Calculated properties

crystal & symmetry & case & functional & remark & result & observed \\
\hline
orthorhombic Cd$_4$PbSe$_5$ & Imm2 & - & DFT (LDA) & - & calculated smallest direct gap 1.404 eV & - \\
βII-Li$_3$O$_4$V & - & - & DFT-PBEsol & - & lattice constant a 6.294 Å; lattice constant b 5.423 Å; lattice constant c 4.922 Å; density 2.683 g/cm³; mean distance to the nearest neighbour 1.805 Å & a = 6.336, b = 5.456, c = 4.96 Å (powder X-ray diffraction, on the paper's own axes) \\
hexagonal F$_4$KLiMn & P6$_3$ & - & PBE+U & - & magnetic moment 0.71 μB/atom & - \\
tetragonal zircon BiO$_4$V & - & - & DFT-HSE06 & - & calculated band gap 3.67 eV & - \\
tetragonal Co$_2$RuTa & P4/mmm & [110]–[001] shear strain: +3.6% & DFT-r2SCAN & - & density of states within about 0.2 eV of the Fermi level 0.904 states/eV per atom; mean Fermi velocity 3.428 10⁵ m/s; energy relative to the unstrained cell 9.535 meV/atom; shear stress 6.673 GPa & - \\
WMoSe4 & Pmmn & - & PET-OMAD-S+D3(BJ) (machine-learned potential) & - & lowest optical phonon at the zone centre (negative if imaginary) 31.26 cm⁻¹ & - \\
cubic BaO$_3$Ti & - & - & SevenNet-l3i5 (machine-learned potential) & - & energy relative to the P4mm structure 9.40 meV/atom & - \\
orthorhombic NiSi$_4$Zr$_2$ & Cmcm & - & DFT-PBE & - & lattice constant a 3.698 Å; lattice constant b 32.71 Å; lattice constant c 3.685 Å & - \\
anatase O$_2$Ti & - & - & SevenNet-0 (machine-learned potential) & - & volume 11.7 Å³/atom & volume = 11.37 Å³/atom (298 K, diffraction) \\
vacancy-ordered double perovskite Br$_6$K$_2$Pt & Fm-3m & - & DFT-PBE & - & formation energy -1.10 eV/atom & formation enthalpy = -1040 kJ/mol, or -1.198 eV/atom (single crystal, 298 K) \\
SSb$_6$Se$_2$Te$_6$ & - & free-standing 2D crystal & PBE+D3(BJ) & doubtful & electron affinity 4.16 eV & - \\
trigonal Ag$_2$Al$_3$Co & P3m1 & -3% [1-100] uniaxial strain & DFT-PBE & doubtful & energy relative to the unstrained cell 3.420 meV/atom & - \\
orthorhombic ordered Ge$_{0.5}$Si$_{0.5}$O$_2$ & Cmmm & [010]–[100] shear strain: +1.5% & DFT-PBEsol & - & energy relative to the unstrained cell 0.394 meV/atom; shear stress 1.012 GPa & - \\
trigonal Al$_2$GaIn$_3$O$_9$ & P-3m1 & - & MACE-MPA-0 (machine-learned potential) & without LO-TO splitting & highest zone-center phonon 791 cm-1 & - \\
monoclinic BGa$_2$N$_4$Y & Pm & - & HSE06@PBE & - & calculated smallest direct gap 2.952 eV & - \\
Ru2CoNiSi8 & P2/m & at 3 GPa & DFT-PBE & - & density of states within about 0.4 eV of the Fermi level 0.376 states/eV per atom & - \\
orthorhombic ordered Cs$_{0.5}$Rb$_{0.5}$AuO$_2$ & Amm2 & - & MACE-MPA-0+D3(BJ) (machine-learned potential) & doubtful: it relaxed to a cell whose proportions differ from the given one's by over 8% & lowest optical phonon at the zone centre (negative if imaginary) 55.28 cm⁻¹ & - \\
tetragonal GeSe$_8$Si$_2$Zr & I-4 & - & DFT-PBEsol & - & formation energy -0.39 eV/atom & - \\
rhombohedral MoN$_2$Ti & R3m & - & DFT-PBEsol & - & density 6.061 g/cm³; mean distance to the nearest neighbour 1.946 Å; lattice constant a 3.088 Å; lattice constant c 17.10 Å; mean distance from the Mo site to its 4 nearest neighbours 2.042 Å & - \\
PtAu & P-6m2 & - & PET-OMAD-S (machine-learned potential) & - & energy relative to the Pm structure -11.50 meV/atom & - \\
rhombohedral FeNi$_3$ & R-3m & - & r²SCAN+rVV10 & - & volume 10.8 Å³/atom & FeNi3 (Pm-3m): volume = 11.14 Å³/atom (diffraction) \\
rhombohedral F$_{12}$PdPtRb$_4$ & R-3m & biaxial ε$_∥$ = -2.4%, (0001) plane & PET-OMat-S (machine-learned potential) & - & volume 18.4 Å³/atom & - \\
willemite-II N$_4$Si$_3$ & I-43d & biaxial ε$_∥$ = -1.5%, (001) plane & DFT-PBEsol & - & lowest optical phonon at the zone centre (negative if imaginary) 268.0 cm⁻¹; mean electronic relative permittivity 4.732 & unstrained N4Si3 (amorphous): electronic permittivity = 3.8 \\
LiNbO3-type MgO$_3$Si & - & - & WC & - & hole mass (harmonic mean over directions) 1.786 m_e & - \\